Relaxed structures from a DFT study of interstitial Ni in Sb2S3 (Pnma)

They can include metastable forms and reference structures, such as a clean host or a free molecule. Learned potentials proposed many of the starting structures, and made any amorphous part.

A periodic cell (NiS36Sb24, charge -2), relaxed in DD-RSH-CAM:
61
Lattice="0 0 -11.2231 0 -11.4668 0 -11.522 0 0" pbc="T T T"
Sb -3.929 -10.215 -11.2
Sb -0.075 -10.192 -11.154
Sb -7.773 -10.752 -11.1
Sb -9.464 -6.921 -10.618
Sb -5.873 -6.937 -10.649
S -6.029 -1.161 -10.447
Sb -1.908 -6.746 -10.349
S -1.93 -1.449 -10.259
S -9.422 -1.15 -10.303
S -1.912 -9.097 -9.499
S -5.681 -9.052 -9.427
S -9.674 -9.034 -9.404
Sb -0.268 -3.071 -9.377
Sb -3.609 -3.049 -9.388
Sb -7.678 -2.435 -9.196
S -7.663 -6.208 -8.784
S -3.698 -6.186 -8.588
S -0.134 -6.164 -8.578
Ni -1.936 -4.687 -8.494
S -3.812 -0.654 -7.412
S -0.043 -0.64 -7.375
S -7.652 -0.545 -7.377
Sb -7.656 -8.205 -7.289
Sb -11.508 -8.24 -7.131
Sb -3.792 -8.24 -7.107
S -9.573 -3.488 -6.522
S -5.732 -3.506 -6.5
S -1.933 -3.525 -6.385
S -5.737 -7.153 -5.951
S -9.559 -7.171 -5.945
S -1.888 -7.219 -5.773
Sb -9.696 -1.172 -5.752
Sb -5.704 -1.158 -5.794
Sb -1.934 -1.104 -5.794
Sb -7.673 -4.536 -4.862
Sb -11.486 -4.563 -4.814
Sb -3.857 -4.576 -4.807
S -7.67 -10.035 -4.57
S -11.514 -10.001 -4.477
S -3.855 -9.978 -4.493
S -7.667 -2.352 -3.771
S -11.484 -2.329 -3.801
S -3.849 -2.37 -3.735
Sb -5.796 -8.941 -3.27
Sb -9.562 -9 -3.244
Sb -1.923 -8.918 -3.218
S -1.876 -5.213 -3.056
S -9.584 -5.198 -3.044
S -5.77 -5.208 -3.037
S -9.576 -10.987 -1.752
Sb -5.811 -3.097 -1.755
Sb -1.919 -3.103 -1.801
S -5.784 -10.903 -1.746
S -1.926 -10.9 -1.685
Sb -9.531 -3.115 -1.711
S -11.463 -8.024 -1.03
S -3.888 -8.012 -1.036
S -7.677 -7.832 -0.951
S -3.803 -4.253 -0.437
S 0.001 -4.266 -0.401
S -7.685 -4.174 -0.302

A periodic cell (NiS36Sb24, charge -2), relaxed in DD-RSH-CAM with forces of up to 0.11 eV/Å left:
61
Lattice="0 0 -11.2231 0 -11.4668 0 -11.522 0 0" pbc="T T T"
Sb -7.748 -10.714 -11.208
Sb -3.887 -10.161 -11.183
Sb -0.126 -10.151 -11.111
Sb -9.473 -6.932 -10.654
Sb -5.876 -6.929 -10.68
Sb -1.896 -6.599 -10.404
S -6.005 -1.144 -10.447
S -1.943 -1.36 -10.299
S -9.382 -1.144 -10.346
S -1.915 -9.18 -9.508
S -5.665 -9.039 -9.452
S -9.689 -9.042 -9.436
Sb -3.698 -2.78 -9.299
Sb -0.179 -2.786 -9.311
Sb -7.657 -2.442 -9.213
S -7.671 -6.229 -8.81
S -3.676 -6.203 -8.631
S -0.123 -6.185 -8.621
Ni -1.924 -4.545 -8.373
S -3.795 -0.723 -7.405
S -0.085 -0.703 -7.373
S -7.655 -0.606 -7.351
Sb -7.659 -8.215 -7.284
Sb -11.518 -8.258 -7.179
Sb -3.786 -8.258 -7.155
S -9.619 -3.553 -6.536
S -5.709 -3.569 -6.497
S -1.939 -3.601 -6.248
S -9.567 -7.185 -5.973
S -5.729 -7.161 -5.984
S -1.89 -7.222 -5.817
Sb -1.947 -1.152 -5.764
Sb -9.678 -1.259 -5.698
Sb -5.763 -1.235 -5.737
Sb -7.681 -4.571 -4.881
S -7.662 -10.045 -4.653
Sb -3.901 -4.655 -4.712
Sb -11.456 -4.643 -4.723
S -3.846 -10.004 -4.53
S 0 -10.03 -4.509
S -7.683 -2.337 -3.897
S -11.475 -2.368 -3.789
S -3.855 -2.413 -3.715
Sb -9.566 -9.043 -3.269
Sb -5.793 -8.976 -3.313
Sb -1.921 -8.939 -3.237
S -9.55 -5.199 -2.998
S -5.823 -5.205 -2.99
S -1.875 -5.24 -2.972
S -9.528 -11.031 -1.811
S -5.788 -10.924 -1.784
Sb -1.927 -3.093 -1.767
S -1.936 -10.893 -1.699
Sb -9.537 -3.1 -1.657
Sb -5.803 -3.083 -1.693
S -11.429 -8.037 -1.089
S -3.909 -7.993 -1.087
S -7.674 -7.825 -0.983
S -3.844 -4.15 -0.371
S -11.487 -4.164 -0.331
S -7.677 -4.182 -0.276

A periodic cell (NiS36Sb24, charge +3, atomic moments summing to 1 μB), relaxed in r2SCAN+rVV10:
61
Lattice="0 0 -11.2231 0 -11.4668 0 -11.522 0 0" pbc="T T T"
Sb -11.476 -10.329 -11.205
Sb -9.578 -6.968 -10.577
Sb -5.695 -7.039 -10.369
Sb -1.933 -7.016 -10.362
S -5.58 -1.327 -10.154
S -9.629 -1.443 -10.139
S -2.154 -1.311 -10.149
Ni -3.852 -11.023 -9.587
S -9.599 -9.275 -9.568
S -5.651 -9.371 -9.389
S -2.007 -9.355 -9.388
Sb -3.86 -2.664 -8.879
S -7.639 -6.38 -8.763
S -0.012 -6.359 -8.753
Sb -7.701 -2.451 -8.814
Sb -0.027 -2.448 -8.811
S -3.831 -6.251 -8.639
S -3.86 -0.514 -7.463
S -7.664 -0.433 -7.369
S -0.051 -0.429 -7.366
Sb -11.484 -8.324 -7.135
Sb -7.686 -8.331 -7.125
Sb -3.817 -8.3 -7.145
S -9.619 -3.338 -6.825
S -5.765 -3.42 -6.622
S -1.927 -3.414 -6.621
S -9.576 -7.163 -5.935
S -5.785 -7.184 -5.899
S -1.844 -7.184 -5.894
Sb -9.617 -1.125 -5.682
Sb -5.84 -1.178 -5.579
Sb -1.866 -1.177 -5.569
Sb -3.847 -4.524 -4.914
Sb -7.677 -4.56 -4.809
Sb -0.009 -4.556 -4.816
S -11.501 -10.046 -4.569
S -7.731 -10.041 -4.572
S -3.865 -9.942 -4.65
S -3.852 -2.3 -3.87
S -11.512 -2.239 -3.919
S -7.708 -2.24 -3.925
Sb -5.801 -8.806 -3.481
Sb -1.907 -8.823 -3.47
Sb -9.615 -8.933 -3.264
S -5.799 -5.207 -3.137
S -1.888 -5.204 -3.135
S -9.606 -5.149 -3.085
S -5.793 -11.014 -1.994
S -1.902 -11.019 -1.997
S -9.607 -10.989 -1.771
Sb -5.742 -3.215 -1.568
Sb -1.92 -3.214 -1.574
Sb -9.593 -3.181 -1.457
S -3.838 -7.999 -1.226
S -7.64 -8.088 -0.989
S -0.039 -8.086 -0.989
Sb -3.845 -10.324 -0.721
S -7.646 -4.291 -0.267
S -3.826 -4.346 -0.331
S -0.01 -4.287 -0.261
Sb -7.737 -10.35 -0.018

A periodic cell (NiS36Sb24, charge +1, atomic moments summing to 0.9 μB), relaxed in r2SCAN+rVV10 with forces of up to 0.17 eV/Å left:
61
Lattice="0 0 -11.2231 0 -11.4668 0 -11.522 0 0" pbc="T T T"
Sb -9.61 -6.931 -10.501
Sb -5.719 -6.922 -10.412
Sb -1.969 -6.938 -10.396
S -9.619 -1.476 -10.18
S -5.792 -1.478 -10.228
S -1.921 -1.476 -10.228
S -9.606 -9.213 -9.506
S -5.779 -9.211 -9.422
S -1.94 -9.234 -9.389
Sb -3.854 -2.557 -8.992
Sb -7.688 -2.561 -8.912
Sb -0.022 -2.56 -8.908
Ni -3.879 -10.097 -8.676
S -7.686 -6.284 -8.739
S -0.004 -6.282 -8.733
S -3.843 -6.229 -8.654
S -3.841 -0.477 -7.489
S -7.681 -0.52 -7.418
S -0.009 -0.52 -7.413
Sb -11.492 -8.274 -7.159
Sb -7.678 -8.275 -7.171
Sb -3.812 -8.195 -6.969
S -9.595 -3.408 -6.646
S -5.731 -3.394 -6.636
S -1.941 -3.388 -6.632
S -9.579 -7.149 -5.916
S -5.835 -7.126 -5.872
S -1.782 -7.112 -5.851
Sb -9.605 -1.128 -5.686
Sb -5.827 -1.159 -5.605
Sb -1.858 -1.159 -5.588
Sb -11.52 -4.526 -4.878
Sb -7.661 -4.526 -4.886
Sb -3.826 -4.518 -4.858
S -7.712 -10.012 -4.559
S -3.861 -9.955 -4.569
S -0.007 -10.012 -4.564
S -3.84 -2.257 -3.874
S -7.667 -2.236 -3.916
S -0.003 -2.229 -3.912
Sb -9.622 -8.917 -3.308
Sb -5.798 -8.882 -3.309
Sb -1.918 -8.878 -3.304
S -5.758 -5.185 -3.128
S -1.897 -5.18 -3.123
S -9.591 -5.146 -3.148
S -5.809 -10.995 -1.878
S -1.882 -10.994 -1.888
S -9.612 -10.964 -1.779
Sb -5.749 -3.194 -1.575
Sb -1.893 -3.19 -1.569
Sb -9.584 -3.195 -1.522
S -7.652 -8.061 -0.97
S -3.847 -8.133 -1.004
S -0.047 -8.069 -0.966
Sb -3.853 -10.495 -0.282
S -11.492 -4.327 -0.318
S -7.665 -4.325 -0.319
S -3.815 -4.299 -0.332
Sb -11.504 -10.349 -0.028
Sb -7.726 -10.338 -0.015
